When DyI3 [R-3] is calculated with rev-vdW-DF2, the volume per atom is 41.6 Å³ per atom. When SrCoO2 [Cmcm] is calculated with HSE06, the E_g^HSE06 is 3.53 eV. When BaRuH8 [I-4m2] is calculated with r2SCAN, the volume per atom is 10.4 Å³ per atom. When YMn4Au3 [P4/mmm] is calculated with r2SCAN, the site magnetic moment (max.) is 4.09 μ_B, the volume magnetization μ_0M is 0.00 T, the absolute spin polarisation at the Fermi level is 0.0 % and the lowest energy among non-FM spin configurations, referenced to FM is -355 meV per magnetic atom. When MnTa3O6 [P63/mcm] is calculated with PBE, the magnetic moment is 0.00 μB per atom. In experiments on TaC (Fm-3m), the formation enthalpy is -35 kcal/mol (298 K). We ran PBE on TaC [P63/mmc] and found that its formation energy is -0.25 eV/atom. We ran r2SCAN on YCu3P2 [P-3m1] and found that its volume per atom is 14.9 Å³ per atom. When K2Ni(CO3)2 [C2/m] is calculated with PBE, the ρ_calc is 2.44 g cm⁻³, the energy relative to competing phases is -43 meV/atom and the cohesive energy E_c is 5.26 eV/atom. We ran r2SCAN+rVV10 on Sr2CrRuO6 [R-3] and found that its ρ_calc is 6.07 g cm⁻³, its energy relative to competing phases is -59 meV/atom and its cohesive energy E_c is 5.64 eV/atom. When CaSO4 (Cmcm) is measured, the cohesive energy is 2887.8 kJ/mol, or 4.9883 eV per atom (298 K, enthalpy of atomisation at 298.15 K). When CaSO4 (anhydrite, Cmcm) is measured, the density is 2.93 g/cm³ (given as specific gravity). When barite-type CaSO4 [Pnma] is calculated with r2SCAN, the ρ_calc is 3.20 g cm⁻³ and the cohesive energy E_c is 5.08 eV/atom. When BaMnRuH6 [Cc] is calculated with r2SCAN, the volume per atom is 11.5 Å³ per atom. We ran PBE on Ti2MoIr3Ga3 [P63/mmc] (spin-unpolarized) and found that its shear modulus G is 36 GPa and its elastic modulus is 102 GPa. We ran PBE on hexagonal KLiSO4 and found that its magnetic moment is 0.00 μB per atom. When TiVSi [P4/nmm] is calculated with r2SCAN, the ρ_calc is 4.89 g cm⁻³, the cohesive energy E_c is 5.39 eV/atom and the DOS(E_F) is 0.539 per eV per atom. We ran PBE on Ba2Be2SbAs3 [Imm2] and found that its volume per atom is 24.4 Å³ per atom. We ran r2SCAN+rVV10 on Th2SbTe4 [P42/nmc] and found that its magnetic moment is 0.00 μB per atom. When Ba2EuWO6 [Fm-3m] is calculated with r2SCAN, the magnetic moment is 0.70 μB per atom. We ran HSEsol on BaSn2Br6 [P-31m] and found that its formation energy is -1.30 eV/atom. Measurements on MgSe (zinc blende, F-43m) find a band gap of 4.05 eV (300 K). When MgSe [P42/mnm] is calculated with HSE06, the calculated direct band gap is 3.66 eV. We ran r2SCANh on LiBaNbS4 [I-4] and found that its magnetic moment is 0.00 μB per atom. We ran DD-r2SCANH with spin-orbit coupling on TlCuPSe3 [P21/c] and found that its calculated VBM–CBM gap is 2.33 eV. When YRh3Ga2 [P-3m1] is calculated with r2SCAN, the shear modulus G is 46.8 GPa and the elastic modulus is 126 GPa. In experiments on CsVBr3 (P63/mmc), the ordered moment is 1.87 μB (CsNiCl3 type, for V, neutron diffraction). We ran HSE06 on CsVBr3 [P63/mmc] and found that its site magnetic moment (max.) is 2.56 μ_B, its volume magnetization μ_0M is 0.00 T and its lowest energy among non-FM spin configurations, referenced to FM is -82 meV per magnetic atom. When U2O3 [P-3m1] is calculated with r2SCAN+U, the calculated VBM–CBM gap is 0.30 eV. When LiCu3O4 [C2/m] is calculated with r2SCAN+rVV10, the shear modulus G is 44 GPa and the elastic modulus is 116 GPa. We ran r2SCAN+U+rVV10 on LiGe2VO6 [C2/c] and found that its ρ_calc is 4.68 g cm⁻³ and its energy relative to competing phases is 11 meV/atom. When antiperovskite Co3SnN is calculated with r2SCAN, the volume per atom is 11.4 Å³ per atom. When LiCaCoF6 [P-31c] is calculated with r2SCAN, the site magnetic moment (max.) is 3.12 μ_B and the volume magnetization μ_0M is 0.00 T. Experimentally, Fe2O3 (R-3c) has a volume of 10.06 Å³/atom (diffraction). When Fe2O3 [I41/amd] is calculated with r2SCAN+U, the volume per atom is 11.2 Å³ per atom. We ran r2SCAN+U on Li4MnSn2O7 [C2/c] and found that its volume per atom is 10.0 Å³ per atom. We ran HSE06 on SnP4F2 [Pm] and found that its calculated direct band gap is 1.31 eV. Experimentally, BaSO4 (Pnma) has a density of 4.48 g/cm³ (298 K). When BaSO4 [P21/c] is calculated with HSE06, the calculated direct band gap is 7.85 eV, the ρ_calc is 4.19 g cm⁻³ and the energy relative to competing phases is 12 meV/atom.